Simulation summary

In4N2PAs in Pmm2, #25 was studied in rMS-RPBEl, where its volume equals 21.3 Å³ per atom.

Within HSE06+D3, C7H8N4S in P21, #4 is found to have a calculated smallest direct gap of 3.869 eV and a hole mass (harmonic mean over directions) of 5.447 m_e.

CdHg3MgS5 in R3m (at 1.5 GPa) was studied in HSE06, where its calculated smallest direct gap equals 1.058 eV.

Within PBEsol, BaCa2CuSi2O8 in P-3m1, #164 is found to have a reflectance at 589 nm of 10.56 %, a refractive index at 589 nm of 1.917, an extinction coefficient at 589 nm of 0.253, a refractive index at 193 nm of 2.470 and an extinction coefficient at 193 nm of 0.597.

Within r2SCAN-L, TiCu2Al in P63/mmc, #194 (ε_biax = -1.5% in the (0001) plane) is found to have a density of states within about 0.2 eV of the Fermi level of 0.477 states/eV per atom, an energy relative to the unstrained cell of 6.297 meV/atom and a mean in-plane stress, positive in tension of -5.130 GPa.

Within HLE17, Mg4S2SeTe in P-4m2 is found to have a calculated smallest direct gap of 2.885 eV.

SbOCl in P4/nmm, #129 was studied in GAM, where its volume equals 19.7 Å³ per atom. When SbOCl (P21/c) is measured, the volume is 22.66 Å³/atom (diffraction).

CaPbTeO6 in P312, #149 (fixed SrPbTeO6 cell) was studied in PBEsol, where its elastic constant C33 equals 67.84 GPa, its elastic constant C44 equals 21.31 GPa, its Poisson's ratio (Hill average) equals 0.282, its longitudinal speed of sound in a polycrystal equals 4.290 km/s, its transverse speed of sound in a polycrystal equals 2.363 km/s and its elastic Debye temperature equals 316.2 K.

Within LDA, SiSe3 in P21/m, #11 is found to have a volume of 22.6 Å³ per atom.

MnPd2Co3 in C2/m was studied in HSE06, where its volume equals 14.0 Å³ per atom.

SnSi5N8 in F-43m, #216 was studied in r2SCAN, where its bulk modulus equals 287 GPa.

Within LDA, Nb3In in Pm-3n, #223 is found to have a density of states within about 0.2 eV of the Fermi level of 1.619 states/eV per atom.

Mg3HgS2Se2 in R3m, #160 was studied in r2SCAN, where its electron effective mass equals 0.20 electron masses.

Al7N2P2As3 in Cm, #8 (fixed Ga7N2P2As3 cell) was studied in RS-DDH, where its calculated band gap equals 1.68 eV.

Within HSE06+D3(BJ), C12H12Br4CuN2 in P-1, #2 (ε_biax = -0.8% in the (100) plane) (remark: doubtful: a missing or small moment may come from starting with too little spin, or none) is found to have a density of states within about 0.4 eV of the Fermi level of 0.074 states/eV per atom.

Within MACE-MPA-0 (machine-learned potential), Ru4CuAl5 in P4/mmm, #123 is found to have a volume of 13.5 Å³ per atom.